PET-OMat-S (machine-learned potential) run on 2H-Ag, +2.4% biaxial strain in the (10-10) plane finished: volume = 18.2 Å3/atom; vs experiment: unstrained Ag (P63/mmc): volume 17.81 Å³/atom (diffraction)
HSEsol run on Pb4Se3Te (Imm2) finished: calculated band-gap energy = 1.26 eV
GGA-PBE run on BaH2Cu3V2O10 (C2/m) finished: volume = 12.0 Å3/atom; vs experiment: volume 11.64 Å³/atom (diffraction)
GGA-PBE run on Ti4GaAl3 (Pmmm) finished: density of states at the Fermi level = 0.874 states/eV per atom, Voigt–Reuss–Hill shear modulus = 69.82 GPa, Young's modulus (Voigt–Reuss–Hill average) = 174.2 GPa
GGA-PBE run on TaVO4 (Cmmm), on the lattice of TaWO4 (remark: doubtful) finished: largest local magnetic moment (spin contribution) = 1.228 μB
GGA-PBEsol run on Fe5Co4Ni (Cmmm) finished: magnetic moment per atom = 2.12 Bohr magnetons per atom; vs experiment: Fe5Co4Ni (alloy, Im-3m): saturation moment per atom 2.126 μB (300 K, VSM saturation at room temperature)
GGA-PBE run on Al4P3As (Amm2) finished: softest optical mode frequency at q = 0 (negative if unstable) = 88.59 1/cm
GGA-PBE run on Al6ScInN8 (R-3m), +2% biaxial strain in the (0001) plane finished: strain-induced change in total energy = 12.93 meV per atom, direction-averaged in-plane stress σip (positive for tension) = 10.82 GPa
r²SCAN run on PtHgIn (P3m1), -3.6% biaxial strain in the (0001) plane finished: volume = 21.9 Å3/atom
GGA-PBEsol run on rock-salt HgTe (Fm-3m), at 0.5 GPa finished: calculated band-gap energy = 0.00 eV; vs experiment: HgTe (F-43m) at ambient pressure: band gap 0.0 eV (300 K)
GGA-PBE run on ZnAs (Pbca), +1.2% uniaxial strain along [010] finished: strain-induced change in total energy = 0.802 meV per atom, uniaxial stress σ (positive in tension) = 1.216 GPa
GGA-PBE run on RuCo (R-3m) (remark: not the ground state) finished: volume = 12.4 Å3/atom